DFT results

Within WC, Heusler MnRu$_{2}$Sb is found to have a total magnetic moment per atom of 1.0 Bohr magnetons per atom.
Within HSE03, ZrTiNi [#129] (at the lattice parameters of ZrTiPd) is found to have a frequency of the lowest Γ-point optical mode (negative values denote imaginary frequencies) of 45.75 cm^-1.
Within MACE-MPA-0 (machine-learned potential), Na2GaAlO4 [I-4] is found to have a volume per atom of 13 Å^3/atom.
LuGa$_{2}$Ge$_{2}$ [#139] was studied in HSE06, where its density of states within about 0.2 eV of the Fermi energy equals 0.335 states/eV per atom.
YRhInAl$_{4}$ [#123] was studied in SevenNet-l3i5 (machine-learned potential), where its frequency of the lowest Γ-point optical mode (negative values denote imaginary frequencies) equals 72.44 cm^-1.
Within r2SCAN, Sc$_{3}$GeO [#221] is found to have a density of states within about 0.2 eV of the Fermi energy of 0.892 states/eV per atom, a polarization-averaged intraband plasma energy of 4.653 eV and a direction-averaged ρλ of 9.047 10⁻¹⁶ Ω m².
Within r2SCAN0, tetragonal PdO [P42/mmc] (+2% uniaxial strain along [001]) is found to have a volume per atom of 12 Å^3/atom. When unstrained PdO (P42/mmc) is measured, the volume is 12.23 Å³/atom (diffraction).
Within TM, Hf$_{2}$GeN [#194] is found to have a volume per atom of 15 Å^3/atom.
NbRu2Al [Fm-3m] was studied in SevenNet-0 (machine-learned potential) (remark: without LO-TO splitting), where its maximum zone-center phonon frequency (no LO-TO splitting) equals 261 cm^-1.
SrCa$_{2}$Au$_{3}$ [#123] (at the lattice parameters of SrCa$_{2}$Zn$_{3}$) was studied in PBEsol, where its resistivity ρ at 300 K equals 17 micro-ohm cm.
Within HSE06, In$_{3}$AlSbP$_{3}$ [#25] is found to have a calculated energy band gap of 1.2 eV.
Within r2SCAN, Cs$_{3}$NaMoWO$_{8}$ [#156] is found to have a volume per atom of 21 Å^3/atom.
LaMgNi$_{2}$Ga$_{2}$ [#164] was studied in PBEsol, where its frequency of the lowest Γ-point optical mode (negative values denote imaginary frequencies) equals 83.24 cm^-1.
Zr$_{4}$NiSi [#97] was studied in r2SCAN, where its volume per atom equals 19 Å^3/atom.
Within vdW-DF-cx, Sn3SiGe4 [Amm2] is found to have a volume per atom of 27 Å^3/atom.
Within GW (G0W0@r2SCAN), Ba$_{2}$Te$_{2}$SeS [#1] (biaxially strained by +2.4% in the (001) plane) is found to have a calculated direct gap E$_{g}$,dir of 2.138 eV.
Within r2SCAN, Mg$_{2}$Y$_{6}$Ga$_{3}$Si [#107] (remark: without LO-TO splitting) is found to have a maximum zone-center phonon frequency (no LO-TO splitting) of 239 cm^-1.
Within HSE06, Sr2LaTaO6 [R-3] (remark: without LO-TO splitting) is found to have a maximum zone-center phonon frequency (no LO-TO splitting) of 787 cm^-1.
Within HSE06, LaPO4 [I41/a] is found to have a bulk modulus B$_{0}$ of 145 GPa. Experiment gives LaPO4 (monazite, P21/c) a bulk modulus of 99 GPa.
Within LDA+SOC, Na2MgSiTe4 [No. 121] is found to have an E$_{form}$ of -0.6 eV atom⁻¹.
Within optB86b-vdW, CsYCdBr$_{6}$ [#149] (remark: doubtful: it relaxed to a cell whose proportions differ from the given one's by over 8%) is found to have a volume per atom of 39 Å^3/atom.
Within PBEsol, Li2TlRhO4 [P2/m] (remark: doubtful) is found to have a mean electronic dielectric constant ε$_{∞}$ of 7.925 and a static refractive index n(0) averaged over directions of 2.815.
Within rigid-ion Morse (force field), Mg$_{3}$ZnO$_{4}$ [#47] (-1% axial strain in the [010] direction) is found to have a strain-induced change in total energy of 0.743 meV atom⁻¹ and a stress along the uniaxial loading direction (positive for tension) of -2.582 GPa.
Rb3ClBr2 [P-3m1] (at 0.5 GPa) was studied in r2SCAN, where its calculated direct gap E$_{g}$,dir equals 5.054 eV.
LaGeS [#129] was studied in optB88-vdW, where its E$_{form}$ equals -1.6 eV atom⁻¹.
Within r2SCAN, BeCd$_{3}$Te$_{3}$S [#8] is found to have a volume per atom of 29 Å^3/atom.
CsInBr$_{3}$ [#44] (biaxially strained by -1.5% in the (001) plane) was studied in SevenNet-0 (machine-learned potential), where its volume per atom equals 47 Å^3/atom.
Within r2SCAN, SiGeO$_{4}$ [#1] (biaxially strained by -0.5% in the (100) plane) is found to have a static dielectric constant of 5.
wurtzite ZnSe (biaxially strained by +2% in the (11$\bar{2}$0) plane) was studied in PET-OMat-S (machine-learned potential), where its strain-induced change in total energy equals 6.109 meV atom⁻¹ and its half-trace of the in-plane stress tensor (compression negative) equals 2.069 GPa.
IrAsSe [#198] was studied in r2SCAN, where its volume per atom equals 18 Å^3/atom.
Within PBEsol, Ti$_{2}$VBi [#123] is found to have a bulk modulus B$_{0}$ of 127 GPa.
Within PET-OMAD-S (machine-learned potential), Li$_{6}$YLuBi$_{4}$ [#12] is found to have a volume per atom of 22 Å^3/atom.